Compound; Symmetry; Case; Theory; Remark; Magnetic moment [μB per atom]; measured
VTe2 (vanadium(IV) telluride); -; sheet, on the lattice of CrTe2; DFT-LDA; -; 0.1; -
NiFeF4; Cmmm; -; DFT (PBE); -; 0.4; -
MnBaSb2; I4/mmm; at 4 GPa; WC; -; 0.0; -
Mn2P2S3Se3; R3; -0.5% biaxial strain in the (0001) plane; vdW-DF-cx; -; 0.0; -
FeAlBi2O6; R3; -; WC; not the ground state; 0.5; -
Cu2NiCo; P3m1; -; DFT (PBE); -; 0.5; -
Mn3MoGe4; R3; -; RPBE; -; 0.8; -
Fe2Co2MnNi; P4/mmm; -; DFT (PBEsol); -; 2.1; -
Mn2NF; R-3m; -; LAK; not the ground state; 1.8; -
FeNi; Pm-3m; at 5 GPa; LAK; -; 1.9; Fe0.5Ni0.5 (alloy, Fm-3m) at ambient pressure: saturation moment per atom 1.65 μB (magnetisation)
CrNbO4 (chromium orthoniobate); Cmmm; spins alternating (110) planes; DFT (PBE); -; 0.0; -
BaSrMn2O6; P-6m2; spins ferromagnetic; LDA+U; -; 0.6; -
Al3VO6; R3; +2% biaxial strain in the (0001) plane; DFT-LDA; -; 0.2; -
Ru3LaBa2O9; P-3m1; -; SCAN; doubtful: the run may have ended in a false, metastable or unconverged electronic or spin state; 0.0; -
Cr4CoCdO8; F-43m; -; DFT (r2SCAN); -; 0.6; -
NiS; Fm-3m; +3% uniaxial strain along [111]; DFT (PBE); -; 0.0; -
VMgLiO4; Cmcm; -; PBE+U; -; 0.0; -
ZnMnC2O6; R-3; -; DFT (r2SCAN); -; 0.5; -
Co3Si2; P-6m2; -; WC; -; 0.3; -
V4HfS5Se5; P3m1; at 4 GPa; vdW-DF-cx; -; 0.1; -
fct PtCo; -; at 1.5 GPa; DFT (PBEsol); -; 1.1; PtCo (P4/mmm) at ambient pressure: net moment 1.2 μB/atom
cubic PbVO3; Pm-3m; spins ferromagnetic; DFT (r2SCAN); -; 0.2; -
MnV2O6 (manganese(II) metavanadate); C2/m; -; hybrid DFT (HSE06); -; 0.6; -
Cr4InCuS8; F-43m; -; rSCAN; -; 0.9; -
NaMoCs2F6; Fm-3m; +1.2% biaxial strain in the (111) plane; DFT (PBEsol); -; 0.3; -
TaIrCoNi; Pmmm; -; DFT (PBE); -; 0.1; -
Mn2CaPAs; I4mm; -; PW91; -; 0.6; -
Co2RuAl; Fm-3m; on the lattice of Co2FeAl; DFT (PBEsol); -; 0.9; -
MnLiC2O6; R32; -; SCAN; -; 0.4; -
Sn3Eu3Sr11As12; R3; -; PBE+U; -; 0.7; -
AlMnLa2O6; P4/mmm; -; DFT (r2SCAN); doubtful; 0.4; -
FeOCl; -; sheet; DFT (PBEsol); not the ground state; 1.3; -